compound  space group  system  functional  remark  result  measured
HfZrS₄  C2/c  -  r2SCAN+rVV10  -  lattice constant a 11.74 Å; lattice constant b 7.305 Å; lattice constant c 6.325 Å; density 4.872 g/cm³; mean distance to the nearest neighbour 2.546 Å; β of the conventional cell 90.01 °  -
Al₄NP₃  Amm2  at 12 GPa  r²SCAN  -  lattice constant a 3.536 Å; lattice constant b 7.177 Å; lattice constant c 10.03 Å; density 2.802 g/cm³; mean distance to the nearest neighbour 2.083 Å; shortest distance from Al to its first shell of neighbours 1.916 Å  -
Hf₂ZrTiO₈  Cmm2  -  HSE  -  lattice constant a 6.726 Å; lattice constant b 6.751 Å; lattice constant c 6.312 Å; density 7.232 g/cm³; mean distance to the nearest neighbour 2.013 Å  -
ZrTiSe₂Te₂  P3m1  -1% uniaxial strain along [11-20]  r2SCAN+D3(BJ)  -  lattice constant a 3.770 Å; lattice constant c 12.92 Å; density 5.801 g/cm³; mean distance to the nearest neighbour 2.683 Å; shortest distance from Te to its first shell of neighbours 2.799 Å; longest distance from Te to its first shell of neighbours 2.895 Å  -
MgHgTe₂  P3m1  at 3 GPa  r²SCAN  -  lattice constant a 4.515 Å; lattice constant c 7.349 Å; density 6.145 g/cm³; mean distance to the nearest neighbour 2.750 Å; shortest distance from Hg to its first shell of neighbours 2.788 Å; longest distance from Hg to its first shell of neighbours 2.792 Å  -
HfO2  Pca21  at 2.5 GPa  r²SCAN  -  lattice constant a 5.203 Å; lattice constant b 4.993 Å; lattice constant c 5.018 Å; density 10.72 g/cm³; mean distance to the nearest neighbour 2.048 Å; shortest distance from Hf to its first shell of neighbours 2.020 Å  HfO2 (phase not stated) at ambient pressure: density 10.108 g/cm³ (X-ray diffraction)
Ba₂ScRuO₆  Fm3̄m  -  HSE  not the ground state  lattice constant a 8.111 Å; density 6.431 g/cm³; mean distance to the nearest neighbour 2.149 Å  a = 8.121 Å (powder, combined neutron and synchrotron X-ray Rietveld refinement)
Zn4SnGeO8  F-43m  -  r²SCAN  -  lattice constant a 8.494 Å; density 6.297 g/cm³; mean distance to the nearest neighbour 1.928 Å  -